Computed values

We ran DFT (r2SCAN) on La18Mn8GeSb36 (C2) and found that its maximum magnetic moment on an individual atom is 4.11 Bohr magnetons, its net magnetization is 0.00 T, its absolute value of the spin polarization at EF is 0.00 % and its min(E_non-FM) − EFM is -27 meV per magnetic atom.
We ran r2SCAN+U on tetragonal La₂CoO₄ (P4₂/ncm, No. 138) and found that its maximum magnetic moment on an individual atom is 2.47 Bohr magnetons, its net magnetization is 0.00 T and its min(E_non-FM) − EFM is -84 meV per magnetic atom. When La2CoO4 (phase not stated) is measured, the ordered moment is 2.9 μB (single crystal, for Co, same in both magnetic phases, not corrected for zero-point reduction, neutron diffraction).
When monoclinic CrFe₃As₄ (Pm, No. 6) is calculated with DFT (r2SCAN), the maximum magnetic moment on an individual atom is 2.58 Bohr magnetons, the net magnetization is 0.00 T, the absolute value of the spin polarization at EF is 0.00 % and the min(E_non-FM) − EFM is -41 meV per magnetic atom.
We ran r2SCAN+U on monoclinic manganese(II) phosphate (P2₁/c, No. 14) (remark: the magnetic order is undecided) and found that its maximum magnetic moment on an individual atom is 4.25 Bohr magnetons, its net magnetization is 0.37 T and its min(E_non-FM) − EFM is -10 meV per magnetic atom.
We ran hybrid DFT (HSE06) on NiHfF6 (Fm-3m) (remark: the magnetic order is undecided) and found that its maximum magnetic moment on an individual atom is 1.78 Bohr magnetons and its net magnetization is 0.00 T.
We ran DFT (r2SCAN) on trigonal Ag₁₈RuN₆Se₅O₁₈ (P3, No. 143) and found that its maximum magnetic moment on an individual atom is 0.76 Bohr magnetons, its net magnetization is 0.00 T and its min(E_non-FM) − EFM is -2 meV per magnetic atom.
When ludwigite Ni₅SnO₄(BO₃)₂ is calculated with r2SCAN+U, the maximum magnetic moment on an individual atom is 1.70 Bohr magnetons, the net magnetization is 0.00 T and the min(E_non-FM) − EFM is -16 meV per magnetic atom.
When Ruddlesden–Popper Ca₃Mn₂O₇ (Cmc2₁, No. 36) is calculated with DFT (r2SCAN), the maximum magnetic moment on an individual atom is 2.40 Bohr magnetons, the net magnetization is 0.00 T and the min(E_non-FM) − EFM is -42 meV per magnetic atom.
When triclinic Lu₁₇Al₆CrO₃₆ (P1, No. 1) is calculated with DFT (r2SCAN) (remark: the magnetic order is undecided), the maximum magnetic moment on an individual atom is 2.47 Bohr magnetons, the net magnetization is 0.05 T and the min(E_non-FM) − EFM is 0.0 meV per magnetic atom.
We ran r2SCAN+U on triclinic copper metavanadate (P1̄, No. 2) (remark: the magnetic order is undecided) and found that its maximum magnetic moment on an individual atom is 0.71 Bohr magnetons, its net magnetization is 0.11 T and its min(E_non-FM) − EFM is 0.0 meV per magnetic atom. As measured, CuV2O6 (P-1) has an ordered moment of 0.72 μB (for Cu, assuming one of two possible magnetic structures, extrapolated to 0 K, by neutron diffraction, on a powder).
When La2MgCrO6 (P-1) is calculated with DFT (r2SCAN) (remark: the magnetic order is undecided), the maximum magnetic moment on an individual atom is 1.62 Bohr magnetons, the net magnetization is 0.20 T and the min(E_non-FM) − EFM is -3 meV per magnetic atom.
We ran r2SCAN+rVV10 on DyCrSe3 (Pnma) (remark: 4f moments left out; the magnetic order is undecided) and found that its maximum magnetic moment on an individual atom is 2.87 Bohr magnetons, its net magnetization is 0.00 T and its min(E_non-FM) − EFM is -1 meV per magnetic atom.
When orthorhombic CoNiB (Fmmm, No. 69) is calculated with r2SCAN+rVV10, the maximum magnetic moment on an individual atom is 1.47 Bohr magnetons, the net magnetization is 0.00 T, the absolute value of the spin polarization at EF is 0.00 % and the min(E_non-FM) − EFM is -44 meV per magnetic atom.
When NiCu5 (P-3m1) is calculated with DFT (r2SCAN) (remark: the magnetic order is undecided), the maximum magnetic moment on an individual atom is 0.37 Bohr magnetons, the net magnetization is 0.00 T, the absolute value of the spin polarization at EF is 0.00 % and the min(E_non-FM) − EFM is -1 meV per magnetic atom.
When triclinic Ca₁₆Cr₁₅VO₄₈ (P1̄, No. 2) is calculated with r2SCAN+U (remark: the magnetic order is undecided), the maximum magnetic moment on an individual atom is 2.19 Bohr magnetons and the net magnetization is 0.04 T.
We ran DFT (r2SCAN) on NbF4 (I4/mmm) and found that its maximum magnetic moment on an individual atom is 0.42 Bohr magnetons, its net magnetization is 0.00 T and its min(E_non-FM) − EFM is -91 meV per magnetic atom.
We ran DFT (r2SCAN) on orthorhombic Mn₂CoSn₃ (Cmmm, No. 65) and found that its maximum magnetic moment on an individual atom is 3.51 Bohr magnetons, its net magnetization is 0.82 T, its absolute value of the spin polarization at EF is 12 % and its min(E_non-FM) − EFM is 15 meV per magnetic atom.
When tetragonal Mn₃Al₄ (I4/mmm, No. 139) is calculated with revTPSS (remark: the magnetic order is undecided), the maximum magnetic moment on an individual atom is 0.99 Bohr magnetons, the net magnetization is 0.07 T, the absolute value of the spin polarization at EF is 31 % and the min(E_non-FM) − EFM is 4 meV per magnetic atom.
We ran r2SCAN+U on monoclinic LiY₅Mo₂O₁₂ (Cm, No. 8) and found that its maximum magnetic moment on an individual atom is 1.00 Bohr magnetons, its net magnetization is 0.00 T and its min(E_non-FM) − EFM is -93 meV per magnetic atom.
When trigonal FeCu₃Al₆ (P3m1, No. 156) is calculated with DFT (r2SCAN), the maximum magnetic moment on an individual atom is 1.17 Bohr magnetons, the net magnetization is 0.00 T, the absolute value of the spin polarization at EF is 0.00 % and the min(E_non-FM) − EFM is -22 meV per magnetic atom.
We ran DFT (r2SCAN) on cubic FePd₇ (Fm3̄m, No. 225) and found that its maximum magnetic moment on an individual atom is 3.62 Bohr magnetons, its net magnetization is 0.60 T, its absolute value of the spin polarization at EF is 76 % and its min(E_non-FM) − EFM is 74 meV per magnetic atom.
When tetragonal KBa₇W₈O₃₂ (I4̄, No. 82) is calculated with DFT (r2SCAN) (remark: the magnetic order is undecided), the maximum magnetic moment on an individual atom is 0.05 Bohr magnetons, the net magnetization is 0.01 T, the absolute value of the spin polarization at EF is 79 % and the min(E_non-FM) − EFM is 1 meV per magnetic atom.
We ran DFT (r2SCAN) on GdMgTl2 (P4/mmm) and found that its maximum magnetic moment on an individual atom is 7.30 Bohr magnetons, its net magnetization is 0.00 T, its absolute value of the spin polarization at EF is 0.00 % and its min(E_non-FM) − EFM is -49 meV per magnetic atom.
When Ti2Be3Zn (P63/mmc) is calculated with DFT (r2SCAN), the maximum magnetic moment on an individual atom is 0.93 Bohr magnetons, the net magnetization is 0.41 T, the absolute value of the spin polarization at EF is 13 % and the min(E_non-FM) − EFM is 57 meV per magnetic atom.
We ran OFR2 on tetragonal Fe₂Al₃ (I4/mmm, No. 139) (remark: the magnetic order is undecided) and found that its maximum magnetic moment on an individual atom is 0.09 Bohr magnetons, its net magnetization is 0.03 T, its absolute value of the spin polarization at EF is 37 % and its min(E_non-FM) − EFM is 0.0 meV per magnetic atom.
We ran DFT (r2SCAN) on hexagonal Y₂Ge (P6̄2m, No. 189) and found that its maximum magnetic moment on an individual atom is 0.49 Bohr magnetons, its net magnetization is 0.30 T, its absolute value of the spin polarization at EF is 80 % and its min(E_non-FM) − EFM is 36 meV per magnetic atom.
We ran r2SCAN+U+rVV10 on TlFeMo2O8 (P-3) and found that its maximum magnetic moment on an individual atom is 4.03 Bohr magnetons, its net magnetization is 0.00 T and its min(E_non-FM) − EFM is -4 meV per magnetic atom.
When monoclinic Ni₁₅PdSi₈O₃₂ (C2/m, No. 12) is calculated with r2SCAN+U (remark: the magnetic order is undecided), the maximum magnetic moment on an individual atom is 1.71 Bohr magnetons, the net magnetization is 0.09 T and the min(E_non-FM) − EFM is -3 meV per magnetic atom.
We ran DFT (r2SCAN) on tetragonal Ti₂Cu₃ (I4/mmm, No. 139) (remark: the magnetic order is undecided) and found that its maximum magnetic moment on an individual atom is 0.48 Bohr magnetons, its net magnetization is 0.00 T, its absolute value of the spin polarization at EF is 0.00 % and its min(E_non-FM) − EFM is -3 meV per magnetic atom.
We ran DFT (r2SCAN) on hexagonal Ho₆FeSb₂ (P6̄2m, No. 189) (remark: 4f moments left out; the magnetic order is undecided) and found that its maximum magnetic moment on an individual atom is 2.60 Bohr magnetons, its net magnetization is 0.01 T, its absolute value of the spin polarization at EF is 32 % and its min(E_non-FM) − EFM is 1 meV per magnetic atom.
We ran DFT (r2SCAN) on monoclinic Ti₂FeSi₂ (C2/m, No. 12) and found that its maximum magnetic moment on an individual atom is 1.09 Bohr magnetons, its net magnetization is 0.00 T, its absolute value of the spin polarization at EF is 0.00 % and its min(E_non-FM) − EFM is -22 meV per magnetic atom.
We ran r2SCAN+U on rhombohedral NiGeF₆ (R3̄, No. 148) and found that its maximum magnetic moment on an individual atom is 1.77 Bohr magnetons, its net magnetization is 0.00 T and its min(E_non-FM) − EFM is -1 meV per magnetic atom.